compound & space group & system & functional & remark & result & lab value \\
\hline
Ga3Al2BP6 & P3m1 & on the lattice of Ga3Al2BAs6 & HISS & - & computed energy gap 1.69 eV & - \\
Sr-Ni-Au-Zn compound Sr2NiAu3Zn4 & Amm2, orthorhombic & - & MACE-MPA-0 (machine-learned potential) & - & atomic volume 21.1 Å3/atom & - \\
lithium silver gold sulfide (Li4Ag3AuS4) & C2/m, monoclinic & - & EV93 & - & CBM effective mass 0.66 mₑ & - \\
calcium iron oxide (Ca2FeO3) & Immm, orthorhombic & in the Sr2FeO3 lattice & PET-OMat-S (machine-learned potential) & - & lowest q = 0 optical phonon frequency ν_opt (minus sign if imaginary) -135.7 1/cm & - \\
Cu-Y-In compound CuYIn & P63/mmc, hexagonal & - & DFT (PBEsol) & - & atomic volume 20.8 Å3/atom & - \\
Ba2Ag2SeTeF2 & P4mm, tetragonal & - & hybrid DFT (HSE06) & - & a-axis length 4.451 Å; lattice constant c 9.672 Å; mass density 6.369 g cm⁻³; mean nearest-neighbour (NN) spacing 2.739 Å; minimum first-shell coordination distance d_min of Ba 2.651 Å; longest Ba–neighbour distance in the first coordination sphere 2.681 Å & - \\
ordered Al0.25In0.75P0.75Sb0.25 & Pm, monoclinic & - & DFT (PBEsol) & - & Hill-averaged shear modulus G_H 31.05 GPa; Hill Young's modulus E_H 80.01 GPa; highest phonon frequency at q = 0 for the cell used in the calculation 413.8 1/cm; alloy formation enthalpy from the Pmm2 parent compounds In4P3Sb and Al4P3Sb 5.279 meV per atom; Poisson's ratio (Hill) 0.288; empirical-model Hv 4.689 GPa & - \\
In3Ga3As4Bi2 & P3m1 & - & PET-MAD-S 1.6 (machine-learned potential) & - & B_0 50 GPa & - \\
NiAs-type TiSe & P63/mmc & - & PET-MAD-S 1.6 (machine-learned potential) & - & atomic volume 17.3 Å3/atom & volume 17.06 Å³/atom (diffraction) \\
B2NAs & P-4m2, tetragonal & - & optPBE-vdW & - & atomic volume 9.8 Å3/atom & - \\
LaLuO3 (lanthanum lutetium oxide) & Pnma, orthorhombic & - & ωB97X & - & computed minimum direct energy gap 11.41 eV & optical gap 5.6 eV (at an unstated temperature, on a single crystal) \\
Ni2Ge (dinickel germanide) & P63/mmc, hexagonal & ε_biax = -1% in the (11-20) plane & HISS & - & DOS within ~0.2 eV of E_F 0.361 states/eV per atom; energy difference ΔE with respect to the unstrained lattice 1.821 meV per atom; half-trace of the in-plane stress tensor (compression negative) -2.570 GPa & - \\
NbPtCu4 & F-43m & -1.6% biaxial strain in the (110) plane & MACE-MPA-0 (machine-learned potential) & - & energy difference ΔE with respect to the unstrained lattice 7.000 meV per atom; half-trace of the in-plane stress tensor (compression negative) -5.550 GPa & - \\
Sr4Sb2O & I4mm & +2% uniaxial strain along [001], other dimensions held & DFT (PBEsol) & - & energy difference ΔE with respect to the unstrained lattice 2.064 meV per atom; uniaxial normal stress (compression negative) 1.100 GPa & - \\
ordered Zr2Se0.75S0.25 & Imm2, orthorhombic & - & PET-MAD-S 1.6 (machine-learned potential) & - & transverse acoustic velocity v_T in polycrystalline form 2.553 km s⁻¹; Θ_D (elastic) 305.3 K & - \\
Mg-Pt-Au-Ga compound Mg2PtAuGa & C2/c, monoclinic & - & rev-vdW-DF2 & doubtful: it includes the strain energy of another functional's geometry & alloy formation enthalpy from the Immm parent compounds Mg2Pt2Ga and Mg2Au2Ga -3.832 meV per atom & - \\
ordered In0.6Al0.4P0.8Sb0.2 & R3m, rhombohedral & ε_biax = +1.5% in the (0001) plane & DFT (r2SCAN) & - & out-of-plane strain normal to (0001) -0.788 % & - \\
RbAgH2I4 & I222 & - & DFT (r2SCAN) & - & a-axis length 6.754 Å; unit-cell parameter b 8.821 Å; lattice constant c 9.367 Å; mass density 4.184 g cm⁻³; mean nearest-neighbour (NN) spacing 2.273 Å & - \\
MgZn4SeTe4 & Imm2 & on the lattice of CdZn4SeTe4 & DFT (PBEsol) & - & lowest q = 0 optical phonon frequency ν_opt (minus sign if imaginary) 40.28 1/cm & - \\
ordered InP0.5As0.5 & Pmn21, orthorhombic & - & PET-OMAD-S (machine-learned potential) & - & atomic volume 26.8 Å3/atom & - \\
Y2H2SOSe2 & Pm, monoclinic & - & MACE-MPA-0 (machine-learned potential) & - & highest phonon frequency at q = 0 for the cell used in the calculation 3591 1/cm & - \\
TiMo3S6Te2 & P3m1, trigonal & ε_biax = -1.5% in the (0001) plane & HSE06+D3(BJ) & - & atomic volume 18.0 Å3/atom & - \\
BaPdGaSi2 & I4mm & - & DFT (PBEsol) & without LO-TO splitting & highest-frequency Γ mode without LO–TO splitting 292 1/cm & - \\
ordered Cs0.5Rb0.5BrF & I4mm, tetragonal & - & DFT (PBEsol) & doubtful & hole eff. mass (directional harmonic avg.) 2.433 mₑ & - \\
B5AlP4As2 & P3m1, trigonal & - & PET-MAD-S 1.6 (machine-learned potential) & - & second-order elastic constant C44 83.09 GPa; Poisson's ratio (Hill) 0.185; empirical-model Hv 15.59 GPa; longitudinal wave velocity of the polycrystalline aggregate 8.594 km s⁻¹; transverse acoustic velocity v_T in polycrystalline form 5.344 km s⁻¹; Θ_D (elastic) 735.0 K & - \\
MgCuZnCdSe4 & I-4, tetragonal & under 6 GPa pressure & DFT (r2SCAN) & without LO-TO splitting & highest-frequency Γ mode without LO–TO splitting 325 1/cm & - \\
Mg-Zr compound Mg3Zr2 & R-3m, rhombohedral & ε_biax = +2% in the (0001) plane & hybrid DFT (HSE06) & - & DOS within ~0.2 eV of E_F 0.363 states/eV per atom; energy difference ΔE with respect to the unstrained lattice 8.365 meV per atom; half-trace of the in-plane stress tensor (compression negative) 2.753 GPa & - \\
NbO & Pm-3m & - & hybrid DFT (HSE06) & - & DOS within ~0.2 eV of E_F 0.232 states/eV per atom & - \\
Li-Zn compound Li3Zn & I4/mmm, tetragonal & in the Pd3Zn lattice & hybrid DFT (HSE06) & - & lowest q = 0 optical phonon frequency ν_opt (minus sign if imaginary) 192.4 1/cm & - \\
tantalum niobium molybdenum carbide (Ta2NbMo3C3) & P3m1, trigonal & - & DFT (r2SCAN) & - & a-axis length 3.096 Å; lattice constant c 14.27 Å; mass density 10.92 g cm⁻³; mean nearest-neighbour (NN) spacing 2.142 Å & - \\
sodium zirconium bismuth telluride (NaZr2BiTe2) & R-3m, rhombohedral & under 3 GPa pressure & rMS-RPBEl & - & DOS within ~0.2 eV of E_F 0.370 states/eV per atom & - \\
zirconium ruthenium boride (ZrRu3B) & Pm-3m, cubic & - & MS2 & - & DOS within ~0.2 eV of E_F 0.399 states/eV per atom & - \\